First-principles data

DFT (PBEsol) predicts that Na₂CdSnS₄ [I4̄] has a static dielectric constant of 7.8.
LDA (VWN) gives Pt5S3Se5Te2 [P3m1] (at 4 GPa) a density of states within about 0.4 eV of the Fermi energy of 0.303 states/eV per atom.
hybrid DFT (HSE06) predicts that BeAl2Se4 [I-4] has a calculated electronic band gap of 3.36 eV.
DFT (PBEsol) predicts that Ta₃Mo₅ [Amm2] has an elastic Debye temperature θD of 369.9 K.
hybrid DFT (HSE06) gives Cd₂GeS₄ [I4̄2m] an electron effective mass of 0.24 m_e.
HISS gives LiVPd2 [P4/mmm] a cell volume per atom of 13.6 Å3/atom.
r2SCAN0 gives Cd3HgSe4 [I-42m] a cell volume per atom of 28.6 Å3/atom.
hybrid DFT (HSE06) predicts that Nb2Ru [P-3m1] (at 6 GPa) has a calculated electronic band gap of 0.00 eV.
PET-OMat-S (machine-learned potential) predicts that Rb₂Au₆SiGe [R3m] has a C44 of 5.44 GPa, a highest zone-center phonon frequency of the computed cell of 298.4 cm⁻¹, a mixing energy relative to RbAu₃Si and RbAu₃Ge in the R3m structure of -1.681 meV per atom, a ν (Hill average) of 0.402, a speed of sound (longitudinal, polycrystalline) of 2.687 km s⁻¹ and a vt (polycrystal) of 1.090 km s⁻¹.
DFT (r2SCAN) predicts that NbNiCu [I4mm] has a cell volume per atom of 13.3 Å3/atom.
GW (G0W0@HSE06) predicts that Hg2Be2SSe3 [P3m1] (on the lattice of Cd2Be2SSe3) has a calculated minimum direct band gap of 1.212 eV.
hybrid DFT (HSE06) gives CaRu₃SnGe [P6̄m2] (remark: doubtful) a cell volume per atom of 18.6 Å3/atom.
PET-OMAD-S (machine-learned potential) predicts that CuAl₄Si [R3̄m] has a cell volume per atom of 16.6 Å3/atom.
DFT (r2SCAN) predicts that cesium tellurate (Cs₂TeO₄) [I4/mmm] has an electron effective mass of 0.73 m_e.
hybrid DFT (HSE06) predicts that YHgO6I [P312] (on the lattice of AcHgO6I) has a calculated electronic band gap of 2.51 eV.
DFT (PBEsol) predicts that polar orthorhombic zirconia (applied [001]–[010] shear of +2.4%) has a calculated minimum direct band gap of 3.965 eV. When unstrained ZrO2 (monoclinic, P21/c) is measured, the smallest direct gap is 5.3 eV (electron energy loss spectroscopy).
PET-OMat-S (machine-learned potential) gives Ti₃MoCu₂ [P3̄m1] a cell volume per atom of 14.9 Å3/atom.
DFT (r2SCAN) gives BiCuSeO [P4/nmm] (under an applied pressure of 3 GPa) a cell volume per atom of 16.8 Å3/atom.
DFT (PBEsol) gives GaAlP₂ [P3m1] (under uniaxial strain of +2% in the [112̄0] direction) an elastic strain energy of 3.177 meV per atom and a uniaxial stress (tension positive) of 2.505 GPa.
GFN1-xTB (tight binding) gives Ge₃Si [Pmma] (-1.5% (010) biaxial strain) a cell volume per atom of 23.3 Å3/atom.
Stillinger-Weber (force field) gives Hg₃STe₂ [Cc] a cell volume per atom of 30.5 Å3/atom.
DFT (r2SCAN) predicts that Ti₂NbB₂ [P4/mbm] has a phonon contribution to the basal-plane electrical resistivity at 300 K of 38.07 μΩ-cm, a phonon-limited electrical resistivity ρc at 300 K of 18.19 μΩ-cm, an electron-phonon coupling constant λ of 0.625 and an electron mean free path at 300 K of 3.528 nm.
MS-B86bl gives BaMn₂Sb₂ [I4/mmm] (under uniaxial strain of +3% in the [100] direction) (remark: not the ground state) a density of states within about 0.2 eV of the Fermi energy of 0.719 states/eV per atom, a spin polarization near EF of -35.65 % and a largest on-site spin moment of 3.768 μ_B. In the lab, unstrained BaMn2Sb2 (tetragonal ThCr2Si2-type, I4/mmm) shows an ordered moment of 3.83 μB (single crystal, for Mn, 6 K, single-crystal neutron diffraction).
DFT (PBEsol) predicts that lead metasilicate (PbSiO₃) [Pm3̄m] (-4.5% (001) biaxial strain) has an elastic strain energy of 42.35 meV per atom and a direction-averaged in-plane stress σip (positive for tension) of -16.12 GPa.